DFT results

1. AuCuGaAl in #216: DFT (PBEsol) V/N 15 Å³ per atom
2. WCo2Zn in P4/mmm: DFT (r2SCAN) V/N 12 Å³ per atom
3. Sr2GaO3Br in P4/nmm, at 9 GPa: DFT (r2SCAN) V/N 15 Å³ per atom
4. chalcopyrite copper aluminum disulfide: DFT (r2SCAN) V/N 18 Å³ per atom; vs observed: volume 18.57 Å³/atom (diffraction)
5. CdHg2ZnS4 in Ama2: DFT (r2SCAN) V/N 24 Å³ per atom
6. Mg2HfZrN4 in #10: HISS+SOC V/N 11 Å³ per atom
7. SnB2VO6 in #148, -2.4% uniaxial strain along [0001]: hybrid DFT (HSE06) V/N 11 Å³ per atom
8. Rb3MnO4 in #121, at 0.5 GPa: DFT (r2SCAN) V/N 20 Å³ per atom
9. Zn3HgSe4 in #25: DFT (PBEsol) V/N 24 Å³ per atom
10. Pb2SnTiO6 in #123: MACE-MPA-0 (machine-learned potential) V/N 13 Å³ per atom
11. PdCu4 in #84, -1.2% biaxial strain in the (001) plane: DFT (r2SCAN) V/N 12 Å³ per atom; vs observed: unstrained PdCu4 (P42/m): volume 12.44 Å³/atom (diffraction)
12. La6FeCoC8 in #2: PET-OMat-S (machine-learned potential) V/N 17 Å³ per atom
13. MgCdSc3Ag in I4/mmm, -1% biaxial strain in the (110) plane: DFT (r2SCAN) V/N 21 Å³ per atom
14. LaYMgAl in #99: PET-OMat-S (machine-learned potential) V/N 27 Å³ per atom
15. CdHg4SeTe4 in Imm2, -2% biaxial strain in the (001) plane: r2SCANh V/N 33 Å³ per atom
16. Lu4Sb2BiAs in R3m, R3m order with 20% unlike pairs: DFT (PBEsol) V/N 26 Å³ per atom
17. Cd3MgS2Te2 in #25, -0.8% biaxial strain in the (100) plane: PET-OMat-S+D3(BJ) (machine-learned potential) V/N 29 Å³ per atom
18. C4H10N2S4 in P21/c: rVV10 V/N 12 Å³ per atom
19. Au4CuGa in Cmmm: MACE-MPA-0 (machine-learned potential) V/N 17 Å³ per atom
20. HfSSe in #186: r2SCAN+rVV10 V/N 24 Å³ per atom
21. LaNiSn in #189: DFT (PBEsol) V/N 21 Å³ per atom
22. C2H18CdN2O12S2 in #2, +1.6% biaxial strain in the (001) plane: rVV10 (remark: doubtful: the cell isn't fully relaxed) V/N 9 Å³ per atom; vs observed: unstrained C2H18CdN2O12S2 (P-1): volume 9.09 Å³/atom (293 K, diffraction)
23. W3Se4 in #148: GFN1-xTB (tight binding) V/N 21 Å³ per atom
24. LiNbO3-type magnesium titanate, +1% biaxial strain in the (0001) plane: hybrid DFT (HSE06) V/N 10 Å³ per atom; vs observed: unstrained MgTiO3 (R-3): volume 10.26 Å³/atom (diffraction)
25. Sn3ZrS4Se4 in #10: rev-vdW-DF2 V/N 25 Å³ per atom
26. silver indium sulfide in #38: DFT (r2SCAN) V/N 25 Å³ per atom; vs observed: AgInS2 (R-3m): volume 19.76 Å³/atom (diffraction)
27. Cs2MgH4 in I4/mmm: DFT-LDA V/N 18 Å³ per atom; vs observed: Cs2MgH4 (Pnma): volume 23.59 Å³/atom (diffraction)
28. Ti2Pt6B in #225: GAM V/N 15 Å³ per atom
29. ditantalum nitride in #162, -1.2% uniaxial strain along [1-100]: DFT (r2SCAN) V/N 13 Å³ per atom
30. AmAs in #166: DFT (PBEsol) (remark: not the ground state) V/N 25 Å³ per atom
31. MgZnCo4S8 in #216, -3% biaxial strain in the (111) plane: DFT (PBEsol) V/N 15 Å³ per atom
32. Mg4ZnGa in #123, +3% uniaxial strain along [100]: DFT (PBEsol) V/N 20 Å³ per atom